DFT results

PET-OMAD-S+D3(BJ) (machine-learned potential) run on Ruddlesden-Popper ZrBa2O4 (I4/mmm), -3% strain applied along the [110] axis finished: volume per atom = 16.1 Å³ per atom [experiment: unstrained ZrBa2O4 (I4/mmm): volume = 17.16 Å³/atom (diffraction)]
PET-OMAD-S (machine-learned potential) run on CoNiSi2 (Pmc21), -1.5% biaxial strain in the (010) plane finished: volume per atom = 11.4 Å³ per atom